First-principles data

In the lab, unstrained CrSi2 (P6222) shows a thermal conductivity of 10.6 W/(m K) (293 K), a thermal conductivity of 10.5 W/(m K) (single crystal, in the basal plane, 300 K, less the electrons' part) and a thermal conductivity of 14.5 W/(m K) (single crystal, along c, 300 K, less the electrons' part). C40 chromium disilicide [P6$_{2}$22] (-0.5% biaxial strain in the (0001) plane) was studied in DFT-PBEsol, where its lowest zone-center optical phonon frequency (negative if imaginary) equals 206.5 cm-1, its lattice thermal conductivity at 300 K, averaged over x, y and z equals 26.86 W/m-K, its phonon thermal conductivity κ$_{ph}$ in the plane normal to c at 300 K equals 24.79 W/m-K, its lattice thermal conductivity in the c direction at 300 K equals 31.00 W/m-K and its average lattice thermal conductivity of the isotopically pure crystal at 300 K equals 28.52 W/m-K.
Ca$_{2}$PdNiZn [Imm2] (at 20 GPa) was studied in DFT-PBEsol, where its lowest zone-center optical phonon frequency (negative if imaginary) equals 111.6 cm-1.
ZrW [Fd$\bar{3}$m] was studied in DFT-PBEsol, where its lowest zone-center optical phonon frequency (negative if imaginary) equals 127.5 cm-1.
MoRuHg [I4mm] was studied in DFT-r2SCAN, where its lowest zone-center optical phonon frequency (negative if imaginary) equals 74.07 cm-1.
CdHg2ZnTe4 [P-4m2] (-2% biaxial strain in the (110) plane) was studied in GAM, where its lowest zone-center optical phonon frequency (negative if imaginary) equals 21.15 cm-1.
Within DFT-r2SCAN, Co5Al4Pb [P4/mmm] is found to have a lowest zone-center optical phonon frequency (negative if imaginary) of 35.93 cm-1.
Hf$_{3}$SnO$_{8}$ [I$\bar{4}$2m] was studied in DFT-HSE06, where its lowest zone-center optical phonon frequency (negative if imaginary) equals 57.26 cm-1.
Within SevenNet-l3i5 (machine-learned potential), CuCdZnO$_{3}$ [P$\bar{3}$m1] is found to have a lowest zone-center optical phonon frequency (negative if imaginary) of -127.9 cm-1.